First-principles data

crystal & symmetry & case & functional & remark & result & measured \\
\hline
Ca$_3$SrNb$_2$O$_9$ & P$\bar{3}$m1 & - & CHGNet 0.3.0 (machine-learned potential) & - & minimum optical phonon frequency ω$_{min}$ at the Γ point (imaginary modes negative) -205.9 cm⁻¹ & - \\
Zr2FeRh & Fm-3m & - & MACE-MPA-0 (machine-learned potential) & without LO-TO splitting & highest phonon wavenumber at q = 0 (without LO–TO splitting) 187 cm⁻¹ & - \\
La$_4$SnAsTe$_2$ & P2/m & - & r2SCAN meta-GGA & - & ΔH$_f$ -1.67 eV per atom & - \\
wurtzite-derived Mg$_2$SbN$_3$ & - & - & DD-r²SCANH & - & calculated energy gap 3.20 eV & - \\
barium molybdate (BaMoO$_4$) & I4$_1$/a & at 16 GPa & GLLB-SC & - & calculated E$_g$ (direct) 6.422 eV & BaMoO4 (scheelite, I41/a) at ambient pressure: optical gap 4.47 eV (powder, ball-milled 30 min at 850 rpm, crystallite size 27 nm, UV-Vis absorption) \\
HfTa$_3$Si$_2$C$_6$ & P3m1 & - & MS-PBEl & - & ΔH$_f$ 0.03 eV per atom & - \\
Sb4Te3 & R-3m & -4.5% uniaxial strain along [11-20], other dimensions held & HSE06 hybrid DFT & - & calculated energy gap 0.00 eV & - \\
InTa$_3$Bi$_5$ & P6/mmm & - & LAK & - & calculated energy gap 0.00 eV & - \\
Fe$_2$TlTe$_3$ & Cmcm & spins 90° spiral & DFT (PBEsol) & - & D(E) averaged from about 0.4 eV below to about 0.4 eV above E$_F$ 0.694 states/eV per atom; maximum site-projected spin moment 1.967 Bohr magnetons; relative energy ΔE (FM start = 0) -17.41 meV per Fe atom & - \\
CH$_3$SiNO & Pnma & - & r²SCANh+SOC & - & calculated E$_g$ (direct) 7.063 eV & - \\
FeIr$_3$ & Pm$\bar{3}$m & +0.8% uniaxial strain along [001] & DFT-LDA & - & D(E) averaged from about 0.4 eV below to about 0.4 eV above E$_F$ 1.114 states/eV per atom; maximum site-projected spin moment 2.146 Bohr magnetons & - \\
CCl3F3Ge & C2/m & - & BEEF-vdW & doubtful & hole effective mass (harmonic mean over directions) 3.351 mₑ & - \\
In$_3$GaTeS$_3$ & Pm & +1% biaxial strain in the (001) plane, other dimensions held & HSE06 hybrid DFT & - & calculated E$_g$ (direct) 2.068 eV & - \\
silver aluminium selenide (AgAlSe$_2$) & Cm & - & AM05 & - & D(E) averaged from about 0.4 eV below to about 0.4 eV above E$_F$ 0.147 states/eV per atom & - \\
YNiCuZn & R3m & +2% uniaxial strain along [11-20], other dimensions held & r2SCAN meta-GGA & - & D(E) averaged from about 0.2 eV below to about 0.2 eV above E$_F$ 0.545 states/eV per atom; mean Fermi velocity ⟨v$_F$⟩ 5.378 10⁵ m/s; strain energy per atom 3.370 meV/atom; applied uniaxial stress (σ > 0 for tension) 3.200 GPa & - \\
post-perovskite magnesium metagermanate & - & +1% biaxial strain in the (100) plane & rigid-ion Morse (force field) & - & average volume per atom 9.5 Å³ per atom & unstrained MgGeO3 (C2/c): volume 10.88 Å³/atom (293 K, diffraction) \\